DFT results

DFT (LDA) predicts that a neutral N_i center in Ge2N4Si (I-42d) (28-atom supercell, referenced to the pure elements) (remark: doubtful: it includes the strain energy of another functional's geometry) has a defect formation enthalpy ΔHf of 3.45 eV.
DFT (PBEsol) gives a Cd_Re center in Fe3Re (P63/mmc) (doped with 25% cadmium) a lattice constant a of 5.080 angstrom, a unit cell dimension c of 4.058 angstrom, a mean dopant–neighbour distance over the 12 closest atoms of 2.576 angstrom and a relative change in volume per atom of 3.510 %.
DFT (r2SCAN) gives a C_B center in perovskite-type BRh3Sc (doped with 25% carbon) an electronic DOS in a window of about ±0.4 eV centered on the Fermi energy of 0.485 states/eV per atom.
DFT (PBEsol) predicts that a (11-20) thin film of InLiS2 (~8 Å thick, indexed on the ordered crystal's axes, outermost S replaced by Te) has an average nearest-neighbour interatomic distance of 2.490 angstrom, a vertical distance between the top and bottom atoms of 7.257 angstrom and a distance from a substituted site to the nearest host atom in the film of 2.713 angstrom.
DFT (PBEsol) predicts that CuO2Sn (P4/nmm) has an atomic volume of 15.8 Å³/atom.
DFT (PBEsol) gives Ge5S2Te3(010) (Cm) (d_slab = 8.0 Å) an IP of 4.81 eV.
DFT (PBE) gives FeMo(010) (Cmme) (d_slab = 4.2 Å) (remark: doubtful: it includes the strain energy of another functional's geometry) a surface energy of 2.45 J/m².
DFT (PBE) gives a neutral Vac_Al center (next to 3 As and 1 Sb) in Al2AsSb (P3m1) (36-atom supercell, referenced to the pure elements) (remark: doubtful) a defect formation enthalpy ΔHf of 2.88 eV.
DFT (r2SCAN) predicts that the (100) surface of LuNi2B2C (I4/mmm) (3.5 Å film) has an electron work function of 4.57 eV.
DFT (r2SCAN) predicts that BaLaCuBO5 (P4bm) has an electronic DOS in a window of about ±0.4 eV centered on the Fermi energy of 0.098 states/eV per atom.
DFT (r2SCAN) gives a La_Th center (8-fold site) in Bi3Th5 (P63/mcm) (1/20 substitution) a substitutional energy of -0.48 eV.
PET-OMAD-S+D3(BJ) (machine-learned potential) predicts that a free-standing 2D crystal of As2Se3 (C2/m) (2-layer stack) has an energy of cleavage of 0.84 J/m².
DFT (r2SCAN) gives the (110) surface of AlSb (F-43m) (8.8 Å film) a conduction band minimum below the vacuum level of 4.04 eV. As measured, the (110) surface of AlSb (F-43m) has an electron affinity of 3.65 eV (single crystal, (110) face, photoelectric threshold minus gap).
DFT (PBEsol) gives the (010) surface of Ga3Al2As5 (Cm) (6.0 Å film) a conduction band minimum below the vacuum level of 4.99 eV.
DFT (PBEsol) gives a neutral Cs-on-K antisite in CsKCl2 (P21/m) (32-atom cell) an average outward relaxation of the first-neighbor shell around the defect of 0.167 angstrom and a maximum atomic displacement in the host lattice of 0.237 angstrom.
rev-vdW-DF2 predicts that a free-standing 2D crystal of Br2O2W (Pmma) (thickness 1 layer) has a conduction band minimum below the vacuum level of 6.26 eV.
HSE06@PBE predicts that a free-standing 2D crystal of orthorhombic GeSe (3-layer stack) has a calculated E_gap of 1.39 eV. Measurements on GeSe (Pnma) find a band gap of 1.26 eV (nanostructure, 4 layers, diffuse reflectance).
hybrid DFT (HSE06) gives Al2GaIn5P6Sb2 (Fmm2) a calculated E_gap of 1.06 eV.
PBE+D3 predicts that a neutral Si-on-C antisite (next to 2 C and 2 Si) in C3Si (P-4m2) (under +1% of biaxial strain in the (001) plane, 32-atom cell, Si-rich) (remark: doubtful: it includes the strain energy of another functional's geometry) has a defect formation enthalpy ΔHf of 3.62 eV.
SCAN predicts that rutile HfO2(100) (d_slab = 12.1 Å) has an IP of 8.11 eV.
PET-OMat-S+D3(BJ) (machine-learned potential) predicts that Hg4STe3 (P-43m) has an enthalpy of formation of -0.10 eV atom⁻¹.
DFT (PBEsol) predicts that C5Mo4W(010) (Amm2) (d_slab = 21.7 Å) has an electron work function of 4.32 eV.
HSEsol predicts that Ge3Si2Sn3 (Cm) has a calculated E_gap of 0.23 eV.
r2SCAN+rVV10 predicts that a P_S center in MoS2Te2W (P-6m2) (1 in every 8, with -1.6% equibiaxial strain parallel to (0001) in the ordered crystal's frame) has a calculated E_gap (HOMO-LUMO) of 0.000 eV.
DFT (r2SCAN) gives a neutral Vac_Ta center in Ni2SiTa3 (Fd-3m) (24-atom host supercell) an electronic DOS in a window of about ±0.4 eV centered on the Fermi energy of 0.809 states/eV per atom.
DFT (PBEsol) predicts that Ba2O6SbV (Fm-3m) has a lattice constant a of 8.085 angstrom, a density of 6.829 g/cm³, an average nearest-neighbour interatomic distance of 2.184 angstrom and a Ba–neighbour distance averaged over the 12 closest atoms of 2.858 angstrom.
DFT (r2SCAN) predicts that a Si_In center (site 2 of 3) in AlIn3N6Sc2 (Pm) (1/6 substitution) has a lattice constant a of 5.513 angstrom, a cell length b of 3.176 angstrom, a unit cell dimension c of 7.924 angstrom, a mean dopant–neighbour distance over the 6 closest atoms of 2.164 angstrom and a relative change in volume per atom of -0.185 %.
PET-OMAD-S (machine-learned potential) gives a neutral Ga_As center (next to 2 Ga and 2 In) in As3GaIn2 (Cm) (-1% biaxial (001) strain, 30-atom supercell, elemental reference states) a defect formation enthalpy ΔHf of 1.67 eV.
DFT (PBE) predicts that a free-standing 2D crystal of Br4CoNi (C2/m) (thickness 1 layer) has a calculated E_gap of 0.00 eV.
DFT (PBEsol) gives MoN2Zr(11-20) (P-6m2) (d_slab = 7.4 Å) a calculated E_gap of 0.00 eV.
hybrid DFT (HSE06) gives a sheet of Zr3TiS8 a conduction band minimum below the vacuum level of 5.24 eV.
DFT (PBEsol) gives a neutral Vac_Ge center in GeNi6Si (P4/mmm) (32-atom supercell, referenced to the pure elements) a defect formation enthalpy ΔHf of 3.46 eV.